Simulation summary

Mn5Pd intermetallic (space group P-3m1), on the lattice of Co5Pd; PBEsol (remark: doubtful); mean distance to the nearest neighbour 2.426 Å; mean distance from the Mn site to its 12 nearest neighbours 2.502 Å
Ag2UO4 (space group Cmmm); PBEsol (remark: doubtful); mean electronic relative permittivity 6.115; long-wavelength refractive index (mean over directions) 2.473
C15 ZrCo2 (space group Fd-3m); r2SCAN; lowest optical phonon at the zone centre (negative if imaginary) 113.9 cm⁻¹
BeHgZn2Te2Se2 (space group P1); HSE06; electron effective mass 0.13 electron masses
cadmium metastannate (CdSnO3) (space group R3c), R3 order with 100% unlike pairs; HSE06 (remark: doubtful: it includes the strain energy of another functional's geometry); energy relative to the R-3 order with 25% unlike pairs 25.36 meV/atom
BaLaFeSnO6 (space group Pc); vdW-DF-cx (remark: not the ground state); magnetic moment 0.50 μB per atom
Mg3WN4 (space group C2/m); MACE-MPA-0 (machine-learned potential) (remark: without LO-TO splitting); highest zone-center phonon 820 cm⁻¹
B2 RuGa (space group Pm-3m), +1.5% biaxial strain in the (001) plane; HSE06; volume 13.6 Å³ per atom; vs measured: unstrained RuGa (Pm-3m): volume 13.64 Å³/atom (diffraction)
AuAl3In2Se8 (gold aluminum indium selenide) (space group P-4); PBEsol; electron effective mass 0.14 electron masses
MgAuSb (magnesium gold antimonide) (space group F-43m); LDA; theoretical band gap 0.00 eV
Mg4Sn3GeAs8 (space group P1); r2SCAN; hole mass (harmonic mean over directions) 0.248 m_e
C13H9NSe (space group P2_12_12_1), at 4 GPa; rVV10; theoretical band gap 2.01 eV